## zirconium titanium molybdenum silicide (ZrTiMo$_{2}$Si$_{8}$) (Pm)
PET-OMAD-S (machine-learned potential) results
lowest optical phonon at the zone centre (negative if imaginary): 108.1 cm⁻¹

## Ge$_{3}$Si$_{5}$ (Pmm2), +1.5% (001) biaxial strain
SevenNet-0 (machine-learned potential) results
lowest optical phonon at the zone centre (negative if imaginary): 95.37 cm⁻¹

## niobium molybdenum sulfide (NbMoS$_{4}$) (P-6m2), +2% (0001) biaxial strain
PBE+D3(BJ) results
lowest optical phonon at the zone centre (negative if imaginary): 27.48 cm⁻¹

## Cu2InGaO4 (P-3m1), +0.5% uniaxial strain along [0001]
MACE-MPA-0+D3(BJ) (machine-learned potential) results
lowest optical phonon at the zone centre (negative if imaginary): 43.14 cm⁻¹

## Cd$_{2}$SSe (P3m1), under uniaxial strain of +1.5% in the [0001] direction, other dimensions fixed
MACE-MPA-0+D3(BJ) (machine-learned potential) results
lowest optical phonon at the zone centre (negative if imaginary): 34.79 cm⁻¹

## Al$_{2}$In$_{2}$Sb$_{3}$As (R3m)
PET-OMAD-S (machine-learned potential) results
lowest optical phonon at the zone centre (negative if imaginary): 28.80 cm⁻¹

## CuPt-ordered GaInP$_{2}$
GFN1-xTB (tight binding) results
lowest optical phonon at the zone centre (negative if imaginary): 53.80 cm⁻¹

## lithium calcium gallium arsenide (LiCaGaAs$_{2}$) (P3m1), -3.6% biaxial strain in (0001), no Poisson relaxation
SevenNet-l3i5+D3(BJ) (machine-learned potential) results
lowest optical phonon at the zone centre (negative if imaginary): 86.76 cm⁻¹

## zinc-blende gallium(III) arsenide, +2% (110) biaxial strain
PBE+D3 results
lowest optical phonon at the zone centre (negative if imaginary): 247.9 cm⁻¹

## 3R-molybdenum disulphide, -1.5% (0001) biaxial strain
LDA results
lowest optical phonon at the zone centre (negative if imaginary): 295.2 cm⁻¹

## hexagonal delafossite CuScO$_{2}$, -1.2% (10-10) biaxial strain
PET-OMat-S+D3(BJ) (machine-learned potential) results
lowest optical phonon at the zone centre (negative if imaginary): 10.91 cm⁻¹

## AlGaAsSb (P3m1), +1.6% (0001) biaxial strain
PBE+D3(BJ) results
lowest optical phonon at the zone centre (negative if imaginary): 47.37 cm⁻¹

## Pb7S4Se3 (R3m)
PET-OMat-S (machine-learned potential) results
lowest optical phonon at the zone centre (negative if imaginary): 19.56 cm⁻¹

## intermetallic NiCu$_{2}$Al$_{5}$ (Pmm2)
EAM (force field) results
remark: doubtful: it relaxed to a cell whose proportions differ from the given one's by over 8%
lowest optical phonon at the zone centre (negative if imaginary): 52.63 cm⁻¹

## rutile-type magnesium fluoride, +1.6% (001) biaxial strain
PBE results
lowest optical phonon at the zone centre (negative if imaginary): 102.3 cm⁻¹
mean electronic relative permittivity: 1.965
observed: unstrained MgF2 (rutile, P42/mnm): electronic permittivity 1.9

## mercury zinc selenide (HgZnSe$_{2}$) (P3m1)
PBE results
lowest optical phonon at the zone centre (negative if imaginary): 31.92 cm⁻¹

## indium gallium aluminum arsenide (In$_{3}$Ga$_{4}$AlAs$_{8}$) (Pm)
PET-OMat-S (machine-learned potential) results
lowest optical phonon at the zone centre (negative if imaginary): 36.68 cm⁻¹

## AlBNP (P3m1)
PBE results
lowest optical phonon at the zone centre (negative if imaginary): 184.4 cm⁻¹

## Al$_{4}$P$_{3}$As (Cm)
GFN1-xTB (tight binding) results
lowest optical phonon at the zone centre (negative if imaginary): 73.18 cm⁻¹

## aluminum thiophosphate (AlPS$_{4}$) (I222)
rev-vdW-DF2 results
lowest optical phonon at the zone centre (negative if imaginary): 77.57 cm⁻¹

## diplatinum silicide (Pt$_{2}$Si) (I4/mmm), -1% (001) biaxial strain
PBE results
lowest optical phonon at the zone centre (negative if imaginary): 127.3 cm⁻¹

## cadmium zinc bromide (Cd$_{2}$ZnBr$_{6}$) (P-3m1)
PET-OMAD-S+D3(BJ) (machine-learned potential) results
lowest optical phonon at the zone centre (negative if imaginary): 19.22 cm⁻¹

## Nb$_{2}$CN (P4/mmm)
r2SCAN results
lowest optical phonon at the zone centre (negative if imaginary): 143.9 cm⁻¹

## sodium copper sulfide (NaCuS) (P4/nmm)
PET-OMat-S (machine-learned potential) results
lowest optical phonon at the zone centre (negative if imaginary): 78.65 cm⁻¹

## lithium gallium fluoride (LiGaF$_{4}$) (P-43m)
PBEsol results
lowest optical phonon at the zone centre (negative if imaginary): 127.0 cm⁻¹
mean electronic relative permittivity: 2.054
long-wavelength refractive index (mean over directions): 1.433
birefringence (extraordinary less ordinary index): 0.000

## gallium aluminum nitride (GaAlN$_{2}$) (R3m), shear strain of +6.75% between the [11-20] and [1-100] directions
PBEsol+D3(BJ) results
lowest optical phonon at the zone centre (negative if imaginary): 170.6 cm⁻¹

## marcasite-type iron diselenide, +1% (010) biaxial strain
WC results
lowest optical phonon at the zone centre (negative if imaginary): 142.9 cm⁻¹

## tantalum niobium nitride (TaNbN$_{2}$) (P-6m2), +3% (11-20) biaxial strain
PET-MAD-S 1.6 (machine-learned potential) results
lowest optical phonon at the zone centre (negative if imaginary): 138.2 cm⁻¹

## 2H-tin(IV) sulfide (P-3m1), [11-20] axis strained uniaxially by -1%
PBE+D3(BJ) results
lowest optical phonon at the zone centre (negative if imaginary): 198.3 cm⁻¹
mean electronic relative permittivity: 8.297
long-wavelength refractive index (mean over directions): 2.881
observed: unstrained SnS2 (P-3m1): electronic permittivity 7.6 (in the basal plane), refractive index 2.16 (along c)

## lithium tantalum niobium oxide (Li$_{2}$TaNbO$_{6}$) (R-3), -1.5% (0001) biaxial strain
PBE results
lowest optical phonon at the zone centre (negative if imaginary): -97.43 cm⁻¹

## lithium beryllium antimonide (LiBeSb) (P6$_{3}$mc)
PET-OMAD-S (machine-learned potential) results
lowest optical phonon at the zone centre (negative if imaginary): 94.76 cm⁻¹

## Nb5CN4 (P-6m2)
MACE-MPA-0 (machine-learned potential) results
lowest optical phonon at the zone centre (negative if imaginary): 80.00 cm⁻¹